First-principles data

With DFT-PBEsol, we obtain for AuCrO2 [C2/m] a calculated bandgap of 0.6 eV.
With LDA (VWN), we obtain for In4PAs2Sb [Cm] (under biaxial strain of -2.25% in the (001) plane, other dimensions fixed) a calculated bandgap of 0.0 eV.
Calculations on AlScN2 [P3m1] with mBJ yield a calculated bandgap of 4.1 eV.
Calculations on Al3Ga3P4As2 [Pmm2] with HSE06@PBE yield a calculated bandgap of 2.0 eV.
Calculations on GeSc2SeTe3 [Imm2] (+1.5% biaxial strain in the (100) plane) with hybrid DFT (HSE06) yield a calculated bandgap of 1.0 eV.
With DFT-PBEsol, we obtain for BiNa6SbO8 [P2] ((100)-plane biaxial strain: -3%) a calculated bandgap of 1.4 eV.
With DFT (r2SCAN), we obtain for NbTiBa2O6 [P4/mmm] (at a pressure of 5 GPa) a calculated bandgap of 0.0 eV.
With DFT (r2SCAN), we obtain for Ni2HfCaC2 [P-4m2] ((001)-plane biaxial strain: -1%) a calculated bandgap of 0.0 eV.
With BLYP, we obtain for an atomically thin sheet of hafnium silicon telluride (under an in-plane biaxial strain of +2%) a calculated bandgap of 0.0 eV.
Calculations on NiTiSi2 [P4/mmm] ((001)-plane biaxial strain: -2%) with LDA (VWN) yield a calculated bandgap of 0.0 eV.
Calculations on NiFeB2 [Amm2] (under biaxial strain of -1.5% in the (001) plane, other dimensions fixed) with PW91 yield a calculated bandgap of 0.0 eV.
As measured, unstrained Al5C3N (alloy, P63/mmc) has a band gap of 2.2 eV. Calculations on Al5C3N [P63/mmc] (+2% [0001] uniaxial strain, lateral dimensions fixed) with PBE0@PBE yield a calculated bandgap of 3.0 eV.
With PBE0@PBE, we obtain for BaPbHf2O6 [P4/mmm] a calculated bandgap of 5.6 eV.
With DFT-PBE, we obtain for MoW4N5 [Amm2] (uniaxially strained by -1% along [010]) a calculated bandgap of 0.0 eV.
Calculations on CrKP2O7 [C2] with hybrid DFT (HSE06) yield a calculated bandgap of 4.9 eV.
Calculations on SnCO4 [I-4] (-1.2% biaxial strain in the (001) plane) with PBE0@PBE yield a calculated bandgap of 5.1 eV.
With HSE06@PBE, we obtain for HfZrO4 [I41/a] a calculated bandgap of 6.3 eV.
Calculations on Zn3K2Te4 [P-43m] (at a pressure of 1 GPa) with HSE06@PBE yield a calculated bandgap of 1.5 eV.
When GeO2 (P42/mnm) is measured, the band gap is 4.68 eV (rutile). With AM05, we obtain for argutite (germanium(IV) oxide) a calculated bandgap of 1.5 eV.
Calculations on Sn2Hf2S7Te [Cm] (at a pressure of 2 GPa) with DFT-PBEsol yield a calculated bandgap of 0.0 eV.
With RPBE, we obtain for AuMg [Pm-3m] (lattice fixed to that of LiAu) a calculated bandgap of 0.0 eV.
With GW (G₀W₀@PBE), we obtain for InVO4 [Cmmm] a calculated bandgap of 1.6 eV.
Calculations on Pt2CoFe9 [P2/m] ([001], [010] shear strain component = +3.6%) with DFT (r2SCAN) yield a calculated bandgap of 0.0 eV.
With hybrid DFT (HSE06), we obtain for PbSbCl [P3m1] a calculated bandgap of 0.0 eV.